Simulation summary

tetragonal ordered Na0.5K0.5H in #123 by RPBE -> volume per atom 20.3 Å³/atom
B2 InY in #221 by DFT-PBEsol -> volume per atom 25.4 Å³/atom [observed: volume 27.65 Å³/atom (diffraction)]
orthorhombic ordered W0.5Mo0.5 in #65 by DFT-PBE -> volume per atom 15.9 Å³/atom
monoclinic Bi3SbTe6 in #8 by MACE-MPA-0+D3(BJ) (machine-learned potential) -> volume per atom 33.4 Å³/atom
SnGe3 in R3m by PET-OMat-S (machine-learned potential) -> volume per atom 27.1 Å³/atom
BaSr2Pt3Sb3 in R32 by DFT-PBEsol -> volume per atom 27.1 Å³/atom
orthorhombic tantalum(V) oxide in #65 by SevenNet-l3i5 (machine-learned potential) -> volume per atom 14.2 Å³/atom [observed: Ta2O5 (Pmmm): volume 12.73 Å³/atom (diffraction)]
Cs2PtC2 in P-3m1 by DFT-PBEsol -> volume per atom 28.2 Å³/atom [observed: volume 28.71 Å³/atom (diffraction)]
Si8GeCSn6 in Amm2 by DFT-PBE -> volume per atom 24.1 Å³/atom
monoclinic V3TiO8 in #12 by CHGNet 0.3.0 (machine-learned potential) -> volume per atom 10.4 Å³/atom
alpha-cristobalite silicon dioxide in #92 by CHGNet 0.3.0+D3(BJ) (machine-learned potential) -> volume per atom 13.7 Å³/atom [observed: volume 14.35 Å³/atom (diffraction)]
trigonal YBiO3 in #156 by DFT-PBE -> volume per atom 14.9 Å³/atom
NbW2CrP2 in P4mm by DFT-PBE -> volume per atom 14.6 Å³/atom
Co3Ge2Se2 in R-3m by DFT-PBEsol -> volume per atom 14.2 Å³/atom
AgFeAs in P4/nmm by DFT-PBE -> volume per atom 15.6 Å³/atom
monoclinic ordered Sn1.5Ge0.5SiN4 in #6 by DFT-PBE -> volume per atom 13.9 Å³/atom